DFT results

DFT (LDA) run on B1 ZnSe (remark: without LO-TO splitting) finished: highest Γ-point phonon frequency = 91 cm^-1 [measured: ZnSe (zincblende, F-43m): highest zone-centre phonon 207 cm⁻¹ (Raman scattering)]
DFT (PBEsol) run on CaCuS2 in P4/mmm finished: enthalpy of formation = -1.05 eV/atom
HSE06@PBE run on ordered SnS0.6Se1.4 in Cm, strained +6.75% in shear between [010] and [100] finished: computed minimum direct band gap = 1.212 eV
DFT (PBEsol) run on 2H-SiC in P6_3mc, +2.4% strain applied along the [1-100] axis finished: E_strained − E_unstrained = 8.600 meV per atom, σ (uniaxial, tension positive) = 11.09 GPa
DFT (PBE) run on HfSnS4, isolated sheet finished: CBM depth below vacuum = 6.25 eV
DFT (PBEsol) run on ordered NiSi0.25Ge0.75 in Pm, biaxially strained by -2.4% in the (100) plane finished: V/N = 12.5 Å^3/atom
DFT (PBE) run on CuInS2 in P63/mmc finished: lowest zone-center optical phonon frequency (negative if imaginary) = 16.09 cm^-1
MACE-MPA-0 (machine-learned potential) run on spinel CdCr2S4 in Fd-3m finished: V/N = 19.6 Å^3/atom [measured: volume 19.05 Å³/atom (diffraction)]
DFT (LDA) run on GaAlAsSb in Pmm2, -3% biaxial strain in the (001) plane, other dimensions held finished: computed band gap = 0.19 eV
GFN1-xTB (tight binding) run on SnSi6C7 in R3m, (0001) in-plane biaxial strain of +2%, no out-of-plane cell relaxation finished: effective mass of electrons = 0.71 m0
DFT (PBE) run on ZrTiSi2O8 in P321, P321 order with 100% unlike pairs finished: energy relative to the P3 ordering = 0.053 meV per atom
DFT (r2SCAN) run on MgBeZn2S4 in R3m, -1.2% uniaxial strain along [1-100] finished: computed minimum direct band gap = 3.339 eV
LDA+U run on Hf3VS8 in P-3m1 finished: maximum site-projected spin moment = 1.770 μ_B
PET-OMAD-S (machine-learned potential) run on NbN in P6_3mc finished: V/N = 12.8 Å^3/atom [measured: NbN (Fm-3m): volume 10.50 Å³/atom (diffraction)]
DFT (PBEsol) run on CsMnCl3 in R-3m, +1.5% strain applied along the [1-100] axis (remark: not the ground state) finished: strain averaged over the two transverse directions = -0.342 %
DFT (r2SCAN) run on half-Heusler MnPtSn in F-43m finished: V/N = 19.9 Å^3/atom [measured: volume 20.48 Å³/atom (diffraction)]